Calculations on ZnGePAs [Cc] with r2SCAN meta-GGA yield a V/N of 21.2 Å³/atom. With PET-OMAD-S (machine-learned potential), we obtain for ZrTiZn4Al10 [P-1] (remark: doubtful) a V/N of 16.0 Å³/atom. Calculations on ZnMgSi2As4 [Ama2] with SevenNet-0 (machine-learned potential) yield a V/N of 23.7 Å³/atom. With r2SCAN+rVV10, we obtain for Y3Te2S2 [C2/m] a V/N of 27.6 Å³/atom. Calculations on lanthanum orthovanadate [P4/nbm] with r2SCAN+rVV10 yield a V/N of 13.2 Å³/atom. When LaVO4 (P21/c) is measured, the volume is 13.90 Å³/atom (293 K, diffraction). Calculations on Zr3Hf2SSe9 [Cm] with r2SCAN+D3(BJ) yield a V/N of 25.1 Å³/atom. Calculations on AlGaSe3 [Cmc21] with rev-vdW-DF2 yield a V/N of 23.6 Å³/atom. Calculations on HgAg2GeSSe3 [Cm] with HSE06 hybrid DFT yield a V/N of 25.8 Å³/atom. Calculations on Al4Se3SCl4 [P3m1] with rev-vdW-DF2 yield a V/N of 25.3 Å³/atom. Calculations on Sc8AsPBi6 [Immm] with DFT (PBEsol) yield a V/N of 24.3 Å³/atom. With rVV10, we obtain for NbPtS3Se [Pm] a V/N of 20.3 Å³/atom. With r2SCAN meta-GGA, we obtain for uranium monoantimonide [Pm-3m] a V/N of 26.5 Å³/atom. In the lab, USb (Fm-3m) shows a volume of 29.66 Å³/atom (diffraction).